First-principles data

C5H5ClIN [P21/m] by HSE06+D3 -> lattice constant a 6.907 Å, lattice constant b 6.592 Å, lattice constant c 8.486 Å, density 2.128 g/cm³, mean distance to the nearest neighbour 1.243 Å, β of the conventional cell 102.8 °
Ta4Pt5Pd [P4/mmm, no. 123] by PET-MAD-S 1.6 (machine-learned potential) -> volume 15.9 Å³/atom
Cd5Zn2Se3Te4 [R3m, no. 160], +3.38% shear deformation between [1-100] and [11-20] by r2SCAN meta-GGA -> energy relative to the unstrained cell 2.137 meV/atom, shear stress 0.661 GPa
Y4AsP2Sb [Imma], Imma order with 46% unlike pairs by DFT (PBEsol) -> energy relative to the Cmmm order -23.80 meV/atom
HfZrMo2O10 [P-1, no. 2] by r2SCAN+D3(BJ) -> formation energy -2.72 eV/atom
hexagonal delafossite ScCuO2 by MACE-MPA-0 (machine-learned potential) -> volume 13.1 Å³/atom; vs measured: volume = 12.74 Å³/atom (290 K, diffraction)
SrAg6As2 [P4/mmm], at 3 GPa by r2SCAN meta-GGA -> lattice constant a 4.188 Å, lattice constant c 9.929 Å, density 8.434 g/cm³, mean distance to the nearest neighbour 2.780 Å
C28H30O2S2 [P-1], at 4 GPa by DD-r2SCANH -> calculated band gap 1.93 eV
Hg5SSeTe3 [R3m, no. 160], under biaxial strain of +1.6% in the (0001) plane, other dimensions fixed by Stillinger-Weber (force field) -> energy relative to the unstrained cell 5.280 meV/atom, mean in-plane stress, positive in tension 1.680 GPa
KVCl6 [F-43m], +2% uniaxial strain along [111] by SevenNet-0 (machine-learned potential) -> energy relative to the unstrained cell 0.331 meV/atom, uniaxial stress, positive in tension 0.173 GPa
BeHg4Se3S2 [Imm2] by r2SCAN meta-GGA -> lattice constant a 4.058 Å, lattice constant b 4.101 Å, lattice constant c 30.50 Å, density 7.279 g/cm³, mean distance to the nearest neighbour 2.513 Å, shortest distance from S to its first shell of neighbours 2.253 Å
Rb2AuI3Br2 [P-1, no. 2] by LC-ωPBE -> calculated band gap 4.52 eV
LiFeBr2I2 [C2, no. 5], ε_biax = -1.5% in the (001) plane by r2SCAN meta-GGA -> largest spin moment on one atom 3.799 μB, energy relative to the unstrained cell 0.838 meV/atom, mean in-plane stress, positive in tension -0.255 GPa
Ti2TaMn3 [P4/mmm, no. 123] by DFT (PBEsol) -> volume 13.1 Å³/atom
Zn2V3MnO8 [R-3m, no. 166], ε_biax = -1.5% in the (0001) plane by DFT (PBEsol) -> net magnetic moment 0.67 μB/atom
alpha-Sr2VO4 [I4/mmm, no. 139], ε_biax = -1% in the (100) plane by r2SCAN meta-GGA -> lattice constant c 12.61 Å, density 5.310 g/cm³, mean distance to the nearest neighbour 2.084 Å, shortest distance from Sr to its first shell of neighbours 2.465 Å, longest distance from Sr to its first shell of neighbours 2.687 Å, strain normal to the (100) plane 0.742 %; vs measured: unstrained Sr2VO4 (I4/mmm): a = 3.837, c = 12.569 Å (single crystal, single-crystal diffraction)
W2IrRh3Al2 [Cmmm, no. 65] by HSE06 hybrid DFT -> density of states within about 0.4 eV of the Fermi level 0.221 states/eV per atom
palladium monotelluride [F-43m, no. 216] by HSE06 hybrid DFT -> volume 26.5 Å³/atom; vs measured: PdTe (P63/mmc): volume = 21.17 Å³/atom (diffraction)
CdMnS2 [R3m, no. 160] by r2SCAN meta-GGA (remark: not the ground state; without LO-TO splitting) -> highest zone-center phonon frequency 305 cm-1
Cs3RbIr2Cl2Br10 [Pmm2] by BEEF-vdW -> net magnetic moment 0.11 μB/atom
Hf4VCN4 [I4mm, no. 107] by r2SCAN meta-GGA -> formation energy -1.67 eV/atom
MgSn2Bi2 [R-3m, no. 166] by HSE06 hybrid DFT -> lowest optical phonon at the zone centre (negative if imaginary) 47.13 cm⁻¹
vanadium(III) oxychloride, sheet, under an in-plane biaxial strain of +2.4% by r2SCAN meta-GGA -> net magnetic moment 0.67 μB/atom
Hf7AlC2N2 [Pmm2], +3% biaxial strain in the (001) plane, other dimensions held by DFT-LDA -> density of states within about 0.4 eV of the Fermi level 0.521 states/eV per atom
ScGa2Al2 [I4/mmm, no. 139], same cell size and shape as YbGa2Al2 by DFT-LDA -> density of states within about 0.2 eV of the Fermi level 0.580 states/eV per atom
VMoS4 [C2/m] by PBEsol+DMFT -> largest lasting moment of a d shell in the paramagnet 0.300 μB, largest instantaneous moment of a d shell 1.806 μB, mass enhancement of the quasiparticles 1.249
zinc chloride [Pnnm, no. 58] by DFT (PBEsol) -> lowest optical phonon at the zone centre (negative if imaginary) 14.02 cm⁻¹, mean electronic relative permittivity 4.107, long-wavelength refractive index (mean over directions) 2.027; vs measured: ZnCl2 (phase not stated): refractive index = 1.681 (at 589 nm)
Al4W2Mo3 [P-3m1, no. 164] by PBEsol+DMFT -> largest lasting moment of a d shell in the paramagnet 0.398 μB, largest instantaneous moment of a d shell 1.813 μB, mass enhancement of the quasiparticles 1.116
KInBr3 [R3, no. 146] by HSE06 hybrid DFT -> calculated band gap 2.39 eV
HfVBr6 [P-31m, no. 162], ferromagnetic alignment by r2SCAN+D3(BJ) -> net magnetic moment 0.38 μB/atom
HfFe6Ge4Si2 [P6/mmm, no. 191] by PET-OMat-S (machine-learned potential) (remark: without LO-TO splitting) -> highest zone-center phonon frequency 420 cm-1
ordered GeS1.5Se0.5 [Pm, no. 6] by revTPSS (remark: doubtful: the gap is so narrow that the bands may be inverted) -> mean electron effective mass 0.41 m_e